Computed values

HfTiTe4 (P2/m), at 1.5 GPa; r²SCAN+D3(BJ); lattice parameter along the a axis: 6.476 Å; lattice parameter b: 3.834 Å; lattice constant c: 6.660 Å; D_calc: 7.398 g cm⁻³; nearest-neighbor distance averaged over all atoms: 2.785 Å; vs measured: HfTiTe4 (P2/m): c = 6.578 Å (X-ray diffraction, on the paper's own axes)
KCuS (#63); r²SCAN; lattice parameter along the a axis: 6.271 Å; lattice parameter b: 11.15 Å; lattice constant c: 5.282 Å; D_calc: 2.422 g cm⁻³; nearest-neighbor distance averaged over all atoms: 2.479 Å
YZrP2 (#12); r²SCAN; lattice parameter along the a axis: 6.673 Å; lattice parameter b: 3.852 Å; lattice constant c: 6.738 Å; D_calc: 4.918 g cm⁻³; nearest-neighbor distance averaged over all atoms: 2.707 Å; average distance between Zr and its 6 nearest neighbours: 2.679 Å
Cs3Cd2Cl7 (#139); r²SCAN; lattice parameter along the a axis: 5.277 Å; lattice constant c: 27.44 Å; D_calc: 3.788 g cm⁻³; nearest-neighbor distance averaged over all atoms: 2.853 Å
wurtzite HgSe; GGA-PBEsol; lattice parameter along the a axis: 4.337 Å; lattice constant c: 7.088 Å; D_calc: 8.042 g cm⁻³; nearest-neighbor distance averaged over all atoms: 2.654 Å; vs measured: HgSe (sphalerite, F-43m): density = 8.25 g/cm³
Na3Ag2AuF6 (#12), -1.6% equibiaxial strain in (001); r²SCAN; lattice parameter along the a axis: 5.527 Å; lattice parameter b: 9.554 Å; lattice constant c: 6.858 Å; D_calc: 5.663 g cm⁻³; nearest-neighbor distance averaged over all atoms: 2.089 Å; minimum first-shell distance around Ag: 2.076 Å
BeO2 (Pa-3); r²SCAN; lattice parameter along the a axis: 4.276 Å; D_calc: 3.485 g cm⁻³; nearest-neighbor distance averaged over all atoms: 1.577 Å
Ag3Cd2BiO6 (#12), -3% equibiaxial strain in (010); r²SCAN; lattice parameter along the a axis: 5.659 Å; lattice parameter b: 10.50 Å; lattice constant c: 6.486 Å; D_calc: 7.726 g cm⁻³; nearest-neighbor distance averaged over all atoms: 2.070 Å; minimum first-shell distance around Bi: 2.091 Å
MoIr (#123); r²SCAN; lattice parameter along the a axis: 2.753 Å; lattice constant c: 3.907 Å; D_calc: 16.16 g cm⁻³; nearest-neighbor distance averaged over all atoms: 2.753 Å
Au3Al (#166); r²SCAN; lattice parameter along the a axis: 3.075 Å; lattice constant c: 25.30 Å; D_calc: 14.86 g cm⁻³; nearest-neighbor distance averaged over all atoms: 2.682 Å
IrNi5 (#65), -2.25% equibiaxial strain in (010); r²SCAN; lattice parameter along the a axis: 3.495 Å; lattice parameter b: 10.93 Å; lattice constant c: 3.474 Å; D_calc: 12.15 g cm⁻³; nearest-neighbor distance averaged over all atoms: 2.463 Å; minimum first-shell distance around Ni: 2.460 Å
Ti3Ga5 (Pmmm); r²SCAN; lattice parameter along the a axis: 3.831 Å; lattice parameter b: 3.993 Å; lattice constant c: 8.077 Å; D_calc: 6.615 g cm⁻³; nearest-neighbor distance averaged over all atoms: 2.696 Å
Mg2Pb2SnS5 (#160); r²SCAN; lattice parameter along the a axis: 3.966 Å; lattice constant c: 49.84 Å; D_calc: 5.445 g cm⁻³; nearest-neighbor distance averaged over all atoms: 2.772 Å; minimum first-shell distance around Sn: 2.870 Å; largest Sn–ligand distance in the first coordination shell: 2.908 Å
Pt2AuCu5 (#139); r²SCAN; lattice parameter along the a axis: 5.465 Å; lattice constant c: 7.130 Å; D_calc: 14.11 g cm⁻³; nearest-neighbor distance averaged over all atoms: 2.629 Å
BeZnSe2 (#160), uniaxial [0001] strain of +3%; r²SCAN; lattice parameter along the a axis: 3.808 Å; lattice constant c: 19.41 Å; D_calc: 4.748 g cm⁻³; nearest-neighbor distance averaged over all atoms: 2.314 Å; minimum first-shell distance around Zn: 2.413 Å; largest Zn–ligand distance in the first coordination shell: 2.480 Å
Ga4N3As (#8); r²SCAN; lattice parameter along the a axis: 12.57 Å; lattice parameter b: 3.376 Å; lattice constant c: 5.883 Å; D_calc: 5.928 g cm⁻³; nearest-neighbor distance averaged over all atoms: 2.023 Å; ∠(a, c) of the conventional cell: 117.4 degrees
Na2CdSnBr6 (R3); GGA-PBEsol; lattice parameter along the a axis: 7.310 Å; lattice constant c: 19.59 Å; D_calc: 4.158 g cm⁻³; nearest-neighbor distance averaged over all atoms: 2.814 Å
Mo (#229), -0.8% equibiaxial strain in (111); r²SCAN; lattice parameter along the a axis: 3.141 Å; D_calc: 10.28 g cm⁻³; nearest-neighbor distance averaged over all atoms: 2.711 Å; minimum first-shell distance around Mo: 2.711 Å; largest Mo–ligand distance in the first coordination shell: 2.749 Å; strain along the (111) plane normal: 0.775 %; vs measured: unstrained Mo (bcc, Im-3m): a = 3.147 Å (high-purity compact metal), density = 10.22 g/cm³ (293 K)
KTiF2Cl2 (#123); r²SCAN; lattice parameter along the a axis: 3.911 Å; lattice constant c: 8.257 Å; D_calc: 2.575 g cm⁻³; nearest-neighbor distance averaged over all atoms: 2.331 Å
InGa3P3As (Amm2), +1% uniaxial strain along [001]; HSE; lattice parameter along the a axis: 3.964 Å; lattice parameter b: 7.939 Å; lattice constant c: 11.38 Å; D_calc: 4.560 g cm⁻³; nearest-neighbor distance averaged over all atoms: 2.400 Å; minimum first-shell distance around As: 2.473 Å
Ta2Sn2S7Se (#156), uniaxial [11-20] strain of -0.75%; r²SCAN+D3(BJ); lattice parameter along the a axis: 3.529 Å; lattice constant c: 23.96 Å; D_calc: 5.828 g cm⁻³; nearest-neighbor distance averaged over all atoms: 2.519 Å; minimum first-shell distance around S: 2.484 Å; largest S–ligand distance in the first coordination shell: 2.540 Å
LiO (#136); HSE; lattice parameter along the a axis: 4.774 Å; lattice constant c: 3.400 Å; D_calc: 1.967 g cm⁻³; nearest-neighbor distance averaged over all atoms: 1.693 Å; minimum first-shell distance around Li: 1.907 Å; largest Li–ligand distance in the first coordination shell: 1.920 Å; vs measured: LiO (hexagonal, P63/mmc): density = 2.31 g/cm³ (298 K)
LaYV2O8 (#119), at 3 gigapascals; r²SCAN; lattice parameter along the a axis: 7.236 Å; lattice constant c: 6.384 Å; D_calc: 4.548 g cm⁻³; nearest-neighbor distance averaged over all atoms: 1.814 Å; minimum first-shell distance around La: 2.386 Å; largest La–ligand distance in the first coordination shell: 2.531 Å
Ca2NI (#194); r²SCAN; lattice parameter along the a axis: 3.804 Å; lattice constant c: 14.52 Å; D_calc: 4.035 g cm⁻³; nearest-neighbor distance averaged over all atoms: 2.694 Å; minimum first-shell distance around I: 3.281 Å; largest I–ligand distance in the first coordination shell: 3.281 Å